rhombohedral Hg2SeTe (R-3m) by PBE => near-Fermi-level density of states (DOS, window half-width ≈ 0.2 eV) 0.602 states/eV per atom, average v_F 6.053 10⁵ m/s
Sn2Si4C3Ge3 (Cm) by PBEsol => ΔH_f 0.4 eV/atom
tetragonal Sc2Ni2Sn (P4/mbm), uniaxial strain ε = -0.75% along [001] by LDA => near-Fermi-level density of states (DOS, window half-width ≈ 0.2 eV) 0.677 states/eV per atom
rhombohedral InGaN2 (R-3m) by PBE (remark: doubtful: the gap is so narrow that the bands may be inverted) => electron effective mass 0.21 m_e
trigonal FeWS3Se (P3m1) by SevenNet-l3i5 (machine-learned potential) (remark: doubtful: it includes the strain energy of another functional's geometry) => ΔH_f -0.4 eV/atom
InGaSb2 (P3m1) by PBE (remark: doubtful) => C44 18.57 GPa, isotropic Poisson ratio (VRH) 0.261, Vickers hardness (empirical model) 3.407 GPa, v_L (polycrystal) 3.612 km/s, polycrystalline transverse sound velocity 2.055 km/s, Debye characteristic temperature from elastic data 211.5 K
rutile TiO2 (P42/mnm), -1% uniaxial strain along [001] by HSEsol => computed band gap 3.3 eV [experimental value: unstrained TiO2 (rutile, P42/mnm): band gap 3.0 eV (bulk)]
Pb2CGe (R3m) by r2SCAN => near-Fermi-level density of states (DOS, window half-width ≈ 0.2 eV) 0.408 states/eV per atom, average v_F 7.657 10⁵ m/s
tetragonal SrTi2ZrO6 (P4/mmm) by r2SCAN => ρ 5.309 g/cm³, mean nearest-neighbour distance 2.070 Å, unit-cell parameter a 3.890 Å, c lattice constant 7.661 Å, average nearest-neighbor distance at the 12-coordinate Zr site 2.644 Å
hexagonal BN (P-6m2), WC-type before relaxation by rev-vdW-DF2 => ΔH_f 1.2 eV/atom [experimental value: BN (hexagonal, P63/mmc): formation enthalpy -60.7 kcal/mol, or -1.32 eV/atom (298 K, combustion calorimetry)]
orthorhombic Mo2C by r2SCAN => volume 12 Å³/atom
trigonal Ni3AuAg2 (P-3m1) by PBE => ΔH_f 0.2 eV/atom
rhombohedral V2CO (R-3m), ε_biax = -1.5% in the (0001) plane by LAK => computed band gap 0.0 eV
rhombohedral Ta5C2N3 (R-3m) by PET-OMat-S (machine-learned potential) => ΔH_f -0.8 eV/atom
monoclinic Ta2Nb4Se15 (Cm) by SevenNet-l3i5 (machine-learned potential) (remark: without LO-TO splitting) => highest optical phonon frequency at Γ 306 cm⁻¹
orthorhombic Mg3Cd2O5 (Immm), ε_biax = +2% in the (001) plane by MACE-MPA-0+D3(BJ) (machine-learned potential) => volume 11 Å³/atom
diopside (CaMgSi2O6) (C2/c), uniaxial strain ε = +0.75% along [010] by PBE => total energy per atom referenced to zero strain 0.250 meV per atom, axial stress under uniaxial loading (tensile positive) 1.010 GPa
Ba2LaNbO6 (Fm-3m) by PET-OMat-S (machine-learned potential) => volume 17 Å³/atom [experimental value: Ba2LaNbO6 (C2/m): volume 15.61 Å³/atom (300 K, diffraction)]
tetragonal KLaTi2O6 (P4/mmm), starting from the monoclinic Cm structure by PBEsol => volume 12 Å³/atom
HfSn3S8, sheet by r2SCAN => mean nearest-neighbour distance 2.560 Å, thickness d from the bottommost to the topmost atom 2.947 Å, unit-cell parameter a 3.657 Å, unit-cell parameter b 12.74 Å, average nearest-neighbor distance at the 6-coordinate Hf site 2.557 Å
jadeite (NaAlSi2O6), ε_biax = +1.5% in the (001) plane by PBE => volume 11 Å³/atom [experimental value: unstrained NaAlSi2O6 (C2/c): volume 10.05 Å³/atom (259 K, diffraction)]
orthorhombic Mo2S3Te (Imm2), ε_biax = +2.25% in the (010) plane by PBE+D3(BJ) => unit-cell parameter a 3.306 Å, unit-cell parameter b 25.17 Å, c lattice constant 5.691 Å, ρ 5.830 g/cm³, mean nearest-neighbour distance 2.465 Å, distance from tellurium to the closest atom in its first coordination shell 2.698 Å
V3SeI7 (P63mc), at 2 GPa by PET-OMAD-S+D3(BJ) (machine-learned potential) => volume 24 Å³/atom
HfSnS2Se2, sheet by HSE06 (remark: doubtful: the gap is so narrow that the bands may be crossed or inverted) => computed direct band gap 1.004 eV
hexagonal AlB2 (P6/mmm), ε_biax = -3% in the (0001) plane by MACE-MPA-0 (machine-learned potential) => volume 8 Å³/atom
orthorhombic IrCo2Ni (Pmm2) by PET-OMat-S (machine-learned potential) => volume 12 Å³/atom
trigonal Ag5HgSbO6 (P-31c), ε_biax = -1.2% in the (11-20) plane by PBE => total energy per atom referenced to zero strain 1.864 meV per atom, mean in-plane stress (negative in compression) -1.546 GPa
HgCdSe2 (P3m1), +4.5% shear strain between [1-100] and [0001] by PBEsol (remark: without LO-TO splitting) => highest optical phonon frequency at Γ 180 cm⁻¹
orthorhombic AgCu2Al (Imm2), uniaxial strain ε = -2.4% along [001] by PBE => near-Fermi-level density of states (DOS, window half-width ≈ 0.4 eV) 0.287 states/eV per atom
tetragonal RuPtIr4Si6 (I-42m) by PET-OMat-S (machine-learned potential) (remark: doubtful: it relaxed to a cell whose proportions differ from the given one's by over 8%) => volume 16 Å³/atom
orthorhombic CaF2 (Pmc2_1), +2.25% [100]/[010] shear strain by GW (G0W0 from PBE) => computed band gap 10.0 eV [experimental value: unstrained CaF2 (Fm-3m): band gap 12.1 eV]
orthorhombic CoAuInBi (Pmn2_1), +3% [001]/[010] shear strain by PBEsol => near-Fermi-level density of states (DOS, window half-width ≈ 0.2 eV) 0.612 states/eV per atom, total energy per atom referenced to zero strain 1.776 meV per atom, shearing stress 0.971 GPa